DFT results

[HSE06+D3(BJ)] GaPSiTe (space group P3m1): calculated minimum vertical band gap = 1.129 eV
[DFT-PBEsol] ordered Cd0.5Zn0.5S0.5Se0.5 (space group R3m): calculated minimum vertical band gap = 0.539 eV [measured: Cd0.5Zn0.5S0.5Se0.5 (wurtzite, P63mc): band gap = 2.43 eV (film, 300 K, optical transmission)]
[DFT-PBEsol] GaB2P2Sb (space group P3m1), under 5 GPa pressure (remark: doubtful: the gap is so narrow that the bands may be crossed or inverted): calculated minimum vertical band gap = 0.534 eV
[DFT (r2SCAN)] Al3PAs2 (space group P3m1): calculated minimum vertical band gap = 2.747 eV
[TASK] La4Pd3PtBi4 (space group P-43m): calculated minimum vertical band gap = 0.212 eV
[hybrid DFT (HSE06)] In3Al2P4As (space group R3m): calculated minimum vertical band gap = 1.904 eV, hole eff. mass (directional harmonic avg.) = 0.255 m0
[HSE12s] CaAg2Se2 (space group I4/mmm): calculated minimum vertical band gap = 1.350 eV, median optical transition energy = 4.257 eV
[M06-SX] BeCdO2 (space group Pmc21) (remark: doubtful: the cell isn't fully relaxed): calculated minimum vertical band gap = 3.010 eV, energy relative to the Pmn21 phase = -13.42 meV per atom
[hybrid DFT (HSE06)] Sc2GaN3 (space group P3m1), lattice fixed to that of In2GaN3: calculated minimum vertical band gap = 3.167 eV
[DFT (r2SCAN)] RaAl2H6 (space group R3m): calculated minimum vertical band gap = 2.416 eV
[DFT (r2SCAN)] Ga2BSb3 (space group Imm2): calculated minimum vertical band gap = 0.420 eV
[hybrid DFT (HSE06)] Rb2NaAgTiS4 (space group C222): calculated minimum vertical band gap = 2.847 eV